First-principles data

Q: What does DFT-LDA give for LiSe$_{3}$Ta (space group R3c) (remark: doubtful: it includes the strain energy of another functional's geometry)?
A: The heat of formation is -0.77 eV/atom.

Q: What does r2SCAN meta-GGA give for BrCs$_{2}$F$_{3}$Sn (space group I4mm) (remark: without LO-TO splitting)?
A: The ω$_{max}$(Γ) is 466 1/cm.

Task: estimate the DFT (PBEsol) result for CuSnF6 (space group P-1).
Answer: atomic volume 13.6 Å³/atom
Experiment gives it a volume of 13.44 Å³/atom (diffraction).

Task: estimate the DFT (PBEsol) result for La3Zn2Ga (space group Cmmm).
Answer: longitudinal sound velocity v$_{l}$ (polycrystalline) 3.582 km/s, v$_{t}$ (polycrystal) 1.918 km/s and Debye temperature derived from elastic moduli 217.4 K

Task: estimate the SevenNet-0 (machine-learned potential) result for Mn2HfGeN4 (space group Cm) (remark: not the ground state).
Answer: heat of formation -0.27 eV/atom

Task: estimate the r²SCANh result for GeS2 (space group Pnnm).
Answer: calculated smallest valence-to-conduction band gap at the same k-point 1.315 eV

Q: What does HSE06 hybrid DFT give for BaSrPdAg (space group Amm2)?
A: The D(E) averaged from about 0.2 eV below to about 0.2 eV above E$_{F}$ is 0.431 states/eV per atom and the average v$_{F}$ is 5.534 10⁵ m/s.

Task: estimate the N12 result for HgSTe$_{3}$Zn$_{3}$ (space group R3m) (remark: without LO-TO splitting).
Answer: ω$_{max}$(Γ) 304 1/cm